First-principles data

compound & space group & case & theory & remark & mean atomic volume [Å³/atom] & expt. \\
\hline
In4GaAl2P7 & #160 & at 0.5 GPa & PET-OMAD-S (machine-learned potential) & - & 23.0 & - \\
In6P5As & #21 & - & GFN1-xTB (tight binding) & - & 26.8 & - \\
ordered Zn0.25Cd0.75Te & #215 & - & PBE+D3 & - & 33.2 & - \\
ReSTe & #160 & - & LDA & - & 19.9 & ReSTe (F-43m): volume 21.11 Å³/atom (296 K, diffraction) \\
MoIn4 & Immm & at 2 GPa & PBEsol & - & 22.7 & - \\
SrTiSi2 & #26 & at 8 GPa & PBEsol & - & 19.1 & - \\
bct Sn & #139 & started as Immm & LDA & - & 25.8 & volume 29.51 Å³/atom (diffraction) \\
half-Heusler TiCoAs & #216 & - & r²SCAN & - & 14.4 & - \\
W2CrAlN2 & #99 & -1.5% biaxial strain in the (001) plane & PBEsol & - & 11.1 & - \\
ordered AlTe0.5Se0.5 & #186 & - & r²SCAN+D4 & - & 28.3 & - \\
Fe7Ru & P-6m2 & at 8 GPa & rev-vdW-DF2 & doubtful & 10.2 & - \\
PbCdF4 & P4/mmm & +3% uniaxial strain along [110] & SevenNet-l3i5 (machine-learned potential) & - & 16.0 & - \\
ordered WGe0.8Si1.2 & #8 & +1% biaxial strain in the (001) plane & MACE-MPA-0 (machine-learned potential) & - & 14.4 & - \\
LuNbO4 & #65 & - & SCAN & - & 12.7 & - \\
InGa2Al3N6 & Cm & - & PET-MAD-S 1.6 (machine-learned potential) & - & 11.5 & - \\
InCuH2O2 & #5 & at 12 GPa & PET-OMat-S (machine-learned potential) & - & 9.7 & - \\
SnO2 & #180 & at 6 GPa & SevenNet-0+D3(BJ) (machine-learned potential) & - & 18.9 & SnO2 (P42/mnm) at ambient pressure: volume 11.91 Å³/atom (diffraction) \\
FeSi-type RuSi & P213 & - & r²SCAN & - & 13.0 & - \\
Ni8GeSi3 & Imm2 & at 8 GPa & GFN1-xTB (tight binding) & - & 11.5 & - \\
Hf5ZrN6 & #187 & - & r²SCAN & - & 11.6 & - \\
ZrSiO4 & I41/amd & -1.5% biaxial strain in the (001) plane & PET-OMat-S (machine-learned potential) & - & 11.0 & unstrained ZrSiO4 (I41/amd): volume 10.90 Å³/atom (diffraction) \\
GaBi & #194 & - & PBE & - & 27.0 & - \\
CSi3 & #115 & - & PBE & - & 14.9 & - \\
KLaTiO4 & #107 & - & SevenNet-l3i5 (machine-learned potential) & - & 13.9 & KLaTiO4 (P4/nmm): volume 14.20 Å³/atom (298 K, diffraction) \\